Simulation summary

Formula  Symmetry  Case  experimental value  Method  Result
NbWCr2  P4/mmm  Mo substituting for W, 1 in 8  -  hybrid DFT (HSE06)  energy of substitution 0.11 eV
Ru6NiCu2Al5  P4mm  -  -  DFT (PBEsol)  bulk elastic modulus 218 GPa
BiTaO4  P-1  Fe substituting for Ta (site 2 of 2), 25% Fe  -  PBEsol+DMFT  largest persistent d-electron local moment in the paramagnet 4.706 Bohr magnetons; largest instantaneous d-shell magnetic moment 4.734 Bohr magnetons
weberite-type Ag2Te2O7  -  -  -  DFT (PBEsol)  average volume per atom 12.9 Å³/atom
zinc blende BeTe  -  Pt incorporated on the Be sublattice, 1 of 16 replaced  -  DFT (r2SCAN)  net spin magnetic moment per cell 1.999 Bohr magnetons; maximum site-projected spin moment 0.628 Bohr magnetons
2H-CdI2  -  freestanding sheet, layer count 3  CdI2 (P-3m1): band gap = 3.48 eV (an indirect gap, at 77 K, by optical absorption, on a single crystal)  rev-vdW-DF2  calculated band-gap energy 2.23 eV
Cs2NiPo2  Immm, No. 71  -  -  DFT (r2SCAN)  a 4.010 Å; b 8.632 Å; lattice constant c 11.58 Å; mass density 6.150 g/cm^3; mean nearest-neighbor separation 3.148 Å; shortest nearest-neighbor distance 2.650 Å
Hf3Te2 (hafnium telluride)  I4/mmm, No. 139  Sc incorporated on the Hf sublattice (10-fold site), 1 of 15 replaced  -  BEEF-vdW  N(E) within ~0.4 eV of EF 0.673 states/eV per atom